CaSc$_{2}$In$_{9}$ (#123), neutral native Ca interstitial, supercell size: 24 atoms / r2SCAN+D3(BJ)-ATM / electronic density of states near the Fermi level (within about 0.4 eV) 0.422 states/eV per atom
ε-InSe (#187), nanosheet, 1 monolayer / HSE06@PBE / computed minimum direct energy gap 2.364 eV [experiment: InSe (P-6m2): optical gap 1.9 eV (film, 2 layers, 300 K, photoluminescence)]
Ga$_{3}$Al$_{3}$As$_{2}$Sb$_{4}$ (#156), B replacing Ga (site 2 of 3), sublattice concentration 1/12 / HISS / computed largest gap near E$_{F}$ 0.520 eV / computed gap between the highest occupied and lowest unoccupied levels 0.520 eV
SrLaAgSTe$_{2}$ (#63), (010) face, 14.4-Å-thick slab / HISS / computed band gap 2.01 eV
kesterite Cu$_{2}$ZnSnS$_{4}$, Au replacing Sn, sublattice concentration 1/4 / rev-vdW-DF2 (remark: doubtful: it includes the strain energy of another functional's geometry) / substitution energy E$_{sub}$ 1.62 eV
Y$_{5}$Te, (110) surface slab, ~13 Å thick / vdW-DF-cx / electron work function 2.37 eV
Sc$_{2}$SbTe (#160), neutral Te vacancy, 28-atom simulation cell, with respect to the elemental phases / PBEsol / formation energy 3.75 eV
AlN (#225), Ag replacing Al, sublattice concentration 1/27 / GAM (remark: doubtful: the moment doesn't fit the electron count, so bands are partly filled on this k-mesh) / net μ$_{spin}$ per cell 1.552 Bohr magnetons / max. atomic spin moment m$_{s}$ 0.394 Bohr magnetons
Nb$_{2}$CN (#36), (110) face, 12.4-Å-thick slab / PBEsol / electronic density of states near the Fermi level (within about 0.2 eV) 0.525 states/eV per atom
Pt$_{4}$Pd$_{5}$Zn$_{4}$, (110) surface slab, slab thickness of about 14 Å, indexed in the ordered cell, Pt atoms nearest the surface replaced with Au / HISS / computed band gap 0.00 eV
RuRh$_{4}$ (#12), neutral interstitial O atom, 30-atom cell, Rh-rich growth conditions / HSE06 (remark: doubtful: it includes the strain energy of another functional's geometry) / formation energy 0.78 eV
LaAgSb$_{2}$ (#129), (100) face, 4.4-Å-thick slab / PBEsol / surface energy per unit area 0.93 J/m2